Calculated properties

1. gallium mononitride (P4/nmm): r²SCAN+rVV10 E<sub>form</sub> 0.08 eV per atom; vs experiment: GaN (P63mc): formation enthalpy = -160 kJ/mol (298 K, thermochemical tables)
2. InC3Br (R-3m): rev-vdW-DF2 E<sub>form</sub> -0.20 eV per atom
3. NiV<sub>2</sub>N<sub>3</sub> (P6<sub>3</sub>/mcm): r2SCAN E<sub>form</sub> -0.73 eV per atom
4. WTeSe (P-6m2): HSE06+D3 E<sub>form</sub> -0.35 eV per atom
5. V<sub>5</sub>P<sub>3</sub>N (P6<sub>3</sub>/mcm): r2SCAN E<sub>form</sub> -0.93 eV per atom
6. MgCN2 (R-3m): r2SCAN E<sub>form</sub> -0.75 eV per atom; vs experiment: formation enthalpy = -60.3 kcal/mol (298 K)
7. MgNi9Ge2AsO16 (R-3m): r²SCAN+U E<sub>form</sub> -1.51 eV per atom
8. Pd<sub>3</sub>Te<sub>4</sub> (R-3m): r²SCAN+rVV10 E<sub>form</sub> -0.33 eV per atom
9. Bi2WO6 (C2/c): r2SCAN E<sub>form</sub> -1.81 eV per atom; vs experiment: Bi2WO6 (Pca21): formation enthalpy = -1441 kJ/mol (oxide-melt solution calorimetry)
10. AgSbTe3 (R-3m): r²SCAN+rVV10 E<sub>form</sub> -0.02 eV per atom
11. actinium mononitride (Fm-3m): r²SCANh E<sub>form</sub> -1.30 eV per atom
12. Sr<sub>4</sub>Ni<sub>3</sub>O<sub>9</sub> (P321), without spin polarization: r²SCAN+U E<sub>form</sub> -1.96 eV per atom
13. Y<sub>3</sub>Ga<sub>3</sub>Al<sub>2</sub>O<sub>12</sub> (Ia-3d): r2SCAN E<sub>form</sub> -3.13 eV per atom
14. Pd<sub>5</sub>Al<sub>3</sub> (Pbam): r2SCAN E<sub>form</sub> -0.85 eV per atom
15. V<sub>6</sub>MnFe<sub>3</sub> (R-3m): r2SCAN E<sub>form</sub> -0.06 eV per atom
16. pyrochlore bismuth ruthenium oxide: SCAN E<sub>form</sub> -1.19 eV per atom
17. magnesium thioaluminate (R-3m): r²SCAN+rVV10 E<sub>form</sub> -1.38 eV per atom
18. DyFe3Te4 (C2/m): r2SCAN E<sub>form</sub> -0.39 eV per atom
19. K<sub>2</sub>PdV<sub>2</sub>O<sub>7</sub> (C2/c): r2SCAN E<sub>form</sub> -2.20 eV per atom
20. indium monochloride (Fm-3m): r2SCAN E<sub>form</sub> -0.90 eV per atom; vs experiment: InCl (P213): formation enthalpy = -44.5 kcal/mol (298 K)
21. K<sub>2</sub>SnNb<sub>3</sub>O<sub>9</sub> (P3m1): PBEsol E<sub>form</sub> -2.43 eV per atom
22. Ta2H3 (Pn-3m): r2SCAN E<sub>form</sub> -0.11 eV per atom
23. Li<sub>4</sub>Al<sub>3</sub>NbO<sub>8</sub> (P3m1): r2SCAN E<sub>form</sub> -2.80 eV per atom
24. Ag<sub>2</sub>CuAsS<sub>4</sub> (I-4): HSE06 E<sub>form</sub> -0.21 eV per atom